Calculated properties

crystal & space group & system & method & remark & result & experimental value \\
\hline
Ca2YPt9 & C2/m & Sc substituting for Ca, 1 in 6 & hybrid DFT (HSE06) & - & density of states within about 0.4 eV of the Fermi energy 0.509 states/eV per atom & - \\
U$_{2}$SbN$_{2}$(11$\bar{2}$0) slab & No. 164 & 5.7 Å film & rev-vdW-DF2+SOC & - & density of states within about 0.2 eV of the Fermi energy 1.889 states/eV per atom & - \\
ordered In$_{0.625}$Ga$_{0.375}$As & No. 156 & neutral point defect V$_{As}$ (next to 4 In), 32-atom cell & DFT (r2SCAN) & - & average outward displacement of the defect's nearest neighbors -0.257 Å; maximum displacement of a host atom from its unrelaxed position 0.480 Å & - \\
Hg2SeS & P21/m & - & r2SCAN+D3(BJ) & - & electron band mass 0.40 m0 & - \\
Ba$_{2}$SrCaS$_{4}$ & No. 10 & point defect P$_{S}$ (next to 3 Ba, 1 Ca and 2 Sr), 1 in 16 & RS-DDH & doubtful: the run may have ended in a false, metastable or unconverged electronic or spin state & theoretical widest gap in the density of states around E$_{F}$ 1.958 eV; theoretical energy gap between occupied and unoccupied states 0.000 eV & - \\
La$_{3}$Ag$_{2}$Zn & - & slab model of the (110) surface, about 11 Å thick ({110} on the underlying cubic axes), with Y for the outermost La & DFT (r2SCAN) & - & density of states within about 0.2 eV of the Fermi energy 0.950 states/eV per atom & - \\
Cd$_{5}$HgSbSe$_{5}$ & No. 146 & close pair & hybrid DFT (HSE06) & doubtful & total spin moment m$_{s}$ of the cell 0.500 μ_B; largest local magnetic moment (spin contribution) 0.153 μ_B & - \\
YMoN3 & Pmc21 & (010) surface, 11.8 Å film & HSE12s & - & theoretical E$_{g}$^dir 2.410 eV & - \\
CaC4O4 & I41/amd & - & hybrid DFT (HSE06) & - & a-axis lattice constant 6.929 Å; cell parameter along the c axis 10.23 Å & a = 6.878, c = 10.201 Å (SrADC type, tetragonal, 300 K, X-ray diffraction) \\
La$_{2}$Au$_{4}$GaSi$_{3}$ & No. 115 & neutral point defect V$_{Au}$ (site 3 of 3), 30-atom cell, from the pure elements & DFT (r2SCAN) & - & ΔE$_{f}$ 1.82 eV & - \\
HfAg$_{3}$S$_{4}$ & No. 215 & point defect Zr$_{Hf}$, 1 in 4 & DFT-PBEsol & - & substitution energy 0.01 eV & - \\
Sn$_{3}$CuAg$_{2}$ & No. 167 & - & DFT (r2SCAN) & - & volume 21.7 Å³/atom & - \\